ScFe4NaO8 (R3m) was studied in r2SCAN meta-GGA, where its volume equals 11.3 Å³ per atom.
InBa2LiO4 (I-4) was studied in r2SCAN meta-GGA, where its volume equals 16.8 Å³ per atom.
Within DFT (PBE), HgSe (P4/nmm) is found to have a volume of 28.7 Å³ per atom. Experimentally, HgSe (F-43m) has a volume of 28.15 Å³/atom (diffraction).
AgCrRb2H6 (P-3m1) was studied in r2SCAN meta-GGA, where its volume equals 16.5 Å³ per atom.
Within DFT-LDA, Co2IrGa2 (P2/m) is found to have a volume of 11.9 Å³ per atom.
Within DFT (PBE), W3Ta4C4 (I4/mmm) is found to have a volume of 12.7 Å³ per atom.
Cu3KTe2 (C2/m) was studied in r2SCAN meta-GGA, where its volume equals 23.4 Å³ per atom. In experiments on it, the volume is 23.66 Å³/atom (diffraction).
Within r2SCAN meta-GGA, ordered K0.5Li0.5Si (I-42d) is found to have a volume of 31.2 Å³ per atom.
Pb2(SO4)F2 (lead fluoride sulfate) (C2/c) was studied in DFT (PBE), where its volume equals 15.2 Å³ per atom. Measurements on it find a volume of 14.53 Å³/atom (diffraction).
ordered Rb0.5K0.5TcCl3 (Fm-3m) was studied in r2SCAN meta-GGA, where its volume equals 28.0 Å³ per atom.
TiCoAuIn (P4/nmm) was studied in r2SCAN meta-GGA, where its volume equals 16.1 Å³ per atom.
Within r2SCAN meta-GGA, NiCs3O3 (C2/m) is found to have a volume of 23.0 Å³ per atom.